First-principles data

Crystal  Space group  Case  lab value  Functional  Remark  Result
CPbSnTi  P3m1  under an applied pressure of 2 GPa  -  rev-vdW-DF2  -  lattice constant a 3.398 Å; lattice constant c 24.96 Å; density 7.699 g/cm³; mean distance to the nearest neighbour 2.344 Å; shortest distance from Pb to its first shell of neighbours 2.827 Å; longest distance from Pb to its first shell of neighbours 3.577 Å
As3C3MoNb5  P3m1  -  -  PBEsol  doubtful: it includes the strain energy of another functional's geometry  formation energy -0.46 eV/atom
CoMnRh6  P-6m2  uniaxial [1-100] strain of -3.6%, laterally clamped  -  PBE  -  magnetic moment 0.05 μB/atom
As6Ga5In  P3m1  -  -  PET-OMAD-S (machine-learned potential)  without LO-TO splitting  highest zone-center phonon 262 cm-1
indium monosulfide (InS)  R3m  -  InS (Pnnm): highest zone-centre phonon = 317.6 cm⁻¹ (single crystal, 300 K, Raman scattering)  LDA  without LO-TO splitting  highest zone-center phonon 301 cm-1
NbSe4Tl3  I-43m  at the lattice parameters of Tl3VSe4  -  PBE  -  lowest optical phonon at the zone centre (negative if imaginary) 30.72 cm⁻¹; mean electronic relative permittivity 8.251; long-wavelength refractive index (mean over directions) 2.872; birefringence (extraordinary less ordinary index) 0.000
ordered GaTe0.5Se0.5  -  two-dimensional (2D) nanosheet, uniaxial ε = +1.5% along the shortest lattice translation  -  r2SCAN  doubtful  ionization potential 5.81 eV
rutile germanium oxide  P42/mnm  +2% biaxial strain parallel to (100)  unstrained GeO2 (rutile, P42/mnm): band gap = 4.68 eV  HSE06@PBE  -  computed band gap 2.56 eV
N8Si3Zr3  R3  -  -  TPSS  -  electron effective mass 0.94 m_e
boric oxide (B2O3)  R-3c  +3% (0001) biaxial strain, out-of-plane dimension fixed  -  r2SCAN  doubtful  hole mass (harmonic mean over directions) 2.021 m_e
ordered Sc0.5Al0.5N  P3m1  at the lattice parameters of AlGaN2  -  GW (G0W0@PBEsol)  -  computed band gap 4.36 eV
WS2  -  sheet, +6% uniaxial strain along a shortest lattice vector, other dimensions held  -  LDA  -  work function 5.99 eV
cadmium(II) fluoride (CdF2)  -  two-dimensional (2D) nanosheet  -  PBE+D3(BJ)  -  electron affinity 5.01 eV
AuSb3  P4/mmm  -  -  rSCAN  doubtful  density of states within about 0.2 eV of the Fermi level 0.439 states/eV per atom; mean Fermi velocity 10.68 10⁵ m/s
MgO7Zn6  C2/m  [010] axis strained uniaxially by +1.2%  -  MACE-MPA-0+D3(BJ) (machine-learned potential)  -  energy relative to the unstrained cell 0.921 meV/atom; uniaxial stress, positive in tension 2.459 GPa
BaIn2O5Sr  Cc  [100] axis strained uniaxially by +1.5%  -  SevenNet-0 (machine-learned potential)  -  volume 17.0 Å³/atom
MoS5Se3Ta3  Cm  -  -  PBE+D3(BJ)  -  mean distance from the Ta site to its 6 nearest neighbours 2.513 Å
CuNi  Cmmm  under an applied pressure of 12 GPa  -  EAM (force field)  -  volume 10.7 Å³/atom
AlGa2Sb3  P3m1  -  -  PBE  -  elastic constant C44 23.01 GPa
Mg2O3Zn  P-3m1  -1% biaxial strain parallel to (11-20)  -  rigid-ion Morse (force field)  -  volume 9.2 Å³/atom
CuAu-ordered Ga0.5Al0.5N  -  -  -  LDA  -  volume 10.7 Å³/atom
Hf3N5V2  R-3m  -  -  PBE  -  volume 10.6 Å³/atom
zinc tin antimonide (ZnSnSb2)  I-42d  under an applied pressure of 2 GPa  -  optB88-vdW  -  volume 31.4 Å³/atom
In4N5Y  I4/m  -  -  r2SCAN  -  electron effective mass 0.13 m_e
ordered SnS0.5Se0.25Te0.25  Pm  -  -  rev-vdW-DF2  -  volume 27.8 Å³/atom
ordered W0.5Mo0.5N  Imm2  [100] axis strained uniaxially by +2%  -  PET-OMAD-S (machine-learned potential)  -  energy relative to the unstrained cell 4.143 meV/atom; uniaxial stress, positive in tension 6.549 GPa
CuIO3  P63  -  -  MACE-MPA-0 (machine-learned potential)  doubtful: it relaxed to a cell whose proportions differ from the given one's by over 8%  formation energy -0.51 eV/atom
N2NbZr  P4/mmm  [001] axis strained uniaxially by +1%  -  LAK  -  density of states within about 0.2 eV of the Fermi level 0.428 states/eV per atom
rock-salt sodium fluoride  Fm-3m  +2% (001) biaxial strain, out-of-plane dimension fixed  -  PBE  -  energy relative to the unstrained cell 3.298 meV/atom; mean in-plane stress, positive in tension 1.957 GPa
PtS2Se2Zr  -  two-dimensional (2D) nanosheet, isotropic in-plane strain of +0.8%  -  PBEsol  doubtful  ionization potential 5.90 eV
C6Si5Sn  P3m1  -  -  GFN1-xTB (tight binding)  without LO-TO splitting  highest zone-center phonon 866 cm-1
nickel cobalt sulfide (NiCo2S4)  Fd-3m  [001] axis strained uniaxially by +3%  -  PBE  -  density of states within about 0.4 eV of the Fermi level 0.553 states/eV per atom